Calculated properties

Q: What does Stillinger-Weber (force field) give for Cd2 S2 Te3 Zn3 (R3m, no. 160) (at 0.5 GPa) (remark: without LO-TO splitting)?
A: The ω_max(Γ) is 419 cm⁻¹.

Q: What does r²SCAN give for Au2 Cs1 O4 Rb1 (Amm2, no. 38) (at 1 GPa) (remark: without LO-TO splitting)?
A: The ω_max(Γ) is 610 cm⁻¹.

Q: What does PBEsol give for ZrInSn2 (P4/mmm) (remark: without LO-TO splitting)?
A: The ω_max(Γ) is 159 cm⁻¹.

Task: estimate the HSE06 result for ScSi2 (Cmcm) (remark: without LO-TO splitting).
Answer: ω_max(Γ) 452 cm⁻¹

Q: What does r²SCAN give for V2Fe (P-3m1) (at 2.5 GPa) (remark: without LO-TO splitting)?
A: The ω_max(Γ) is 324 cm⁻¹.

Q: What does LDA give for Hf1 Ir1 Sn1 (F-43m, no. 216) (remark: without LO-TO splitting)?
A: The ω_max(Γ) is 162 cm⁻¹.

Task: estimate the PBEsol result for Bi1 Cd3 Cl1 I2 (Pm, no. 6) (remark: without LO-TO splitting).
Answer: ω_max(Γ) 194 cm⁻¹

Q: What does r²SCAN give for Bi1 Ca1 I1 Sr1 (R3m, no. 160) (remark: without LO-TO splitting)?
A: The ω_max(Γ) is 171 cm⁻¹.

Q: What does r²SCAN give for Cd3 Hg2 S8 Zn3 (P3m1, no. 156) (at 3 GPa) (remark: without LO-TO splitting)?
A: The ω_max(Γ) is 355 cm⁻¹.

Q: What does r²SCAN+D3(BJ) give for Bi1 O6 Sc1 Sr2 (I4/m, no. 87) (remark: without LO-TO splitting)?
A: The ω_max(Γ) is 733 cm⁻¹.

Q: What does HSE06 give for AgRhCuSi (F-43m) (remark: without LO-TO splitting)?
A: The ω_max(Γ) is 232 cm⁻¹.

Task: estimate the PBEsol result for Ba1 Cu2 Hf1 S4 (I222, no. 23) (remark: without LO-TO splitting).
Answer: ω_max(Γ) 367 cm⁻¹

Q: What does PBEsol give for N1 O1 Ta1 (C2/m, no. 12) (-2.4% (100) biaxial strain) (remark: without LO-TO splitting)?
A: The ω_max(Γ) is 958 cm⁻¹.
In the lab, unstrained N1 O1 Ta1 (P21/c) shows a highest zone-centre phonon of 835 cm⁻¹ (powder, Raman at ambient conditions).

Task: estimate the PBEsol result for VTaCN (P-6m2) (remark: without LO-TO splitting).
Answer: ω_max(Γ) 751 cm⁻¹

Task: estimate the r²SCAN+rVV10 result for tetradymite (Bi2Te2S) (uniaxial ε_[11-20] = -3%, ε⊥ = 0) (remark: without LO-TO splitting).
Answer: ω_max(Γ) 207 cm⁻¹

Task: estimate the PBEsol result for Li1 Lu1 Ni1 Sn1 (F-43m, no. 216) (+1% (001) biaxial strain) (remark: without LO-TO splitting).
Answer: ω_max(Γ) 381 cm⁻¹

Task: estimate the r²SCAN+D3(BJ) result for S4 Te2 Ti3 (P3m1, no. 156) (remark: without LO-TO splitting).
Answer: ω_max(Γ) 377 cm⁻¹

Task: estimate the BEEF-vdW result for O4 Ru1 (C2/c, no. 15) (remark: without LO-TO splitting).
Answer: ω_max(Γ) 942 cm⁻¹

Task: estimate the r²SCAN result for As2 Ba1 Bi1 (C2/m, no. 12) (remark: without LO-TO splitting).
Answer: ω_max(Γ) 230 cm⁻¹

Q: What does PET-MAD-S 1.6 (machine-learned potential) give for Al4 Mo1 W1 (Cmmm, no. 65) (remark: without LO-TO splitting)?
A: The ω_max(Γ) is 358 cm⁻¹.

Task: estimate the r²SCAN result for Cl6 Cs2 Hg1 Sn1 (R-3, no. 148) (in the unit cell of Cs2SnHgBr6) (remark: doubtful; without LO-TO splitting).
Answer: ω_max(Γ) 180 cm⁻¹

Task: estimate the PBEsol result for N6 Nb2 W1 Zr3 (P3m1, no. 156) (remark: without LO-TO splitting).
Answer: ω_max(Γ) 648 cm⁻¹

Task: estimate the PBEsol result for Cu2In2STe3 (C2) (remark: without LO-TO splitting).
Answer: ω_max(Γ) 293 cm⁻¹

Q: What does r²SCAN give for Sc3Cu2Zn (P4/mmm) (-0.5% uniaxial strain along [110]) (remark: without LO-TO splitting)?
A: The ω_max(Γ) is 238 cm⁻¹.